DFT results

InGa2 (I4/mmm), +3% uniaxial strain along [100] by PET-MAD-S 1.6 (machine-learned potential) => mean atomic volume 20.7 A^3/atom
zinc-blende GaN (F-43m) by Stillinger-Weber (force field) => mean atomic volume 11.5 A^3/atom [expt.: GaN (P63mc): volume 11.52 Å³/atom (diffraction)]
ZnSiAs2 (Pna21) by PBEsol => mean atomic volume 21.4 A^3/atom
Au3Pt4Si (P4/mmm, no. 123), pressure: 9 GPa by r2SCAN => mean atomic volume 15.2 A^3/atom
epsilon-Ti2N, -3% [001] uniaxial strain by GFN1-xTB (tight binding) => mean atomic volume 12.2 A^3/atom [expt.: unstrained Ti2N (P42/mnm): volume 12.37 Å³/atom (diffraction)]
ZnSb2O6 (C2/m), at 10 GPa by PET-OMat-S (machine-learned potential) => mean atomic volume 11.7 A^3/atom [expt.: ZnSb2O6 (P42/mnm) at ambient pressure: volume 11.19 Å³/atom (diffraction)]
D019 Ni3Sn, +1% [0001] uniaxial strain by r2SCAN => mean atomic volume 12.6 A^3/atom [expt.: unstrained Ni3Sn (P63/mmc): volume 12.89 Å³/atom (diffraction)]
Sr3Zn3SeTeS4 (C2, no. 5) by HSE06 => mean atomic volume 24.6 A^3/atom
Rb3RhH6 (Fm-3m, no. 225), pressure: 6 GPa by HSE06 => mean atomic volume 14.0 A^3/atom
Ba4Sr3MgGe4 (Pm, no. 6) by r2SCAN => mean atomic volume 34.5 A^3/atom
YSc3In2N6 (Amm2), -3.6% biaxial strain in the (001) plane by rSCAN => mean atomic volume 12.0 A^3/atom
Co6Fe3Al2In (Immm, no. 71) by SevenNet-0 (machine-learned potential) => mean atomic volume 12.2 A^3/atom
InPbIO6 (P312, no. 149) by LDA => mean atomic volume 14.5 A^3/atom
Cd6S2SeTe3 (P3m1, no. 156) by HSE06 => mean atomic volume 30.8 A^3/atom
CH2ClI (Pna2_1, no. 33), pressure: 2 GPa by r²SCAN+D3(BJ) => mean atomic volume 16.9 A^3/atom [expt.: CH2ClI (Pna21) at ambient pressure: volume 20.71 Å³/atom (180 K, diffraction)]
C12H12N2Se2 (P-1), at 3 GPa by HSE06+D3 => mean atomic volume 9.2 A^3/atom
PbSnMgSe3 (I4mm, no. 107) by HSEsol => mean atomic volume 25.5 A^3/atom
Fe5B2Si (I4/mcm, no. 140), pressure: 3 GPa by PET-OMat-S (machine-learned potential) => mean atomic volume 9.5 A^3/atom
Sc4P3S (Cmmm) by r2SCAN => mean atomic volume 18.5 A^3/atom
Ba2UP2O10 (C2/m), +2.25% biaxial strain in the (100) plane by HSE06 => mean atomic volume 16.4 A^3/atom [expt.: unstrained Ba2UP2O10 (C2/m): volume 15.35 Å³/atom (293 K, diffraction)]
Pb3ZrTi2O9 (Pm), +0.8% uniaxial strain along [001] by PBEsol => mean atomic volume 13.2 A^3/atom
Au5Zn4Al (P4/mmm) by PBEsol => mean atomic volume 15.4 A^3/atom
PtLi7 (Fm-3m, no. 225) by MS-B86bl => mean atomic volume 15.7 A^3/atom
chalcopyrite CuBSe2 (I-42d, no. 122) by HSE06 => mean atomic volume 17.0 A^3/atom
TaTe2 (Pa-3, no. 205) by BEEF-vdW => mean atomic volume 27.5 A^3/atom [expt.: TaTe2 (C2/m): volume 26.32 Å³/atom (diffraction)]
Ca2MgTl4Al2 (P-1, no. 2) by PBEsol => mean atomic volume 24.7 A^3/atom
SnVMoS6 (P3m1, no. 156) by r²SCAN+rVV10 => mean atomic volume 19.5 A^3/atom
Ga5Al3N6As2 (Cm, no. 8) by PET-OMat-S (machine-learned potential) => mean atomic volume 13.8 A^3/atom
K3SbO4 (P-43n, no. 218), -1.5% (001) biaxial strain by PET-OMat-S (machine-learned potential) => mean atomic volume 21.0 A^3/atom
GeSe2 (I-42d, no. 122), pressure: 8 GPa by r2SCAN => mean atomic volume 22.4 A^3/atom
Co3GaAl2 (P4/mmm, no. 123) by SevenNet-0 (machine-learned potential) => mean atomic volume 11.8 A^3/atom
Ag2AuCu5 (Amm2, no. 38) by LDA => mean atomic volume 13.0 A^3/atom